Calculated properties

PbCaTeO₆ [P312]
functional: hybrid DFT (HSE06)
calculated direct band gap: 3.60 eV

alpha-GeSe [Pnma]
functional: hybrid DFT (HSE06)
calculated direct band gap: 1.38 eV
lab value: smallest direct gap = 1.15 eV (single crystal, room-temperature absorption)

BeCu₂SiSe₄ [I4̄2m]
functional: hybrid DFT (HSE06)
calculated direct band gap: 1.75 eV

BiKF₄ [I4₁/amd]
functional: DFT (r2SCAN)
calculated direct band gap: 5.32 eV

BaBe2O3 [Fddd]
functional: hybrid DFT (HSE06)
calculated direct band gap: 5.74 eV

TiOF2 [C2]
functional: hybrid DFT (HSE06)
calculated direct band gap: 4.24 eV

γ-WBi₂O₆
functional: DFT (r2SCAN)
calculated direct band gap: 2.57 eV

GaZnTeI [P3̄m1]
functional: r2SCAN+rVV10
calculated direct band gap: 1.63 eV

GaLi₃Rb₂O₄ [Ibam]
functional: hybrid DFT (HSE06)
calculated direct band gap: 5.45 eV

Sb₃TeI₇ [P3m1]
functional: hybrid DFT (HSE06)
calculated direct band gap: 2.27 eV

ThNI [R3̄m]
functional: hybrid DFT (HSE06)
calculated direct band gap: 2.88 eV

BiSrLi [Pnma]
functional: hybrid DFT (HSE06)
calculated direct band gap: 1.04 eV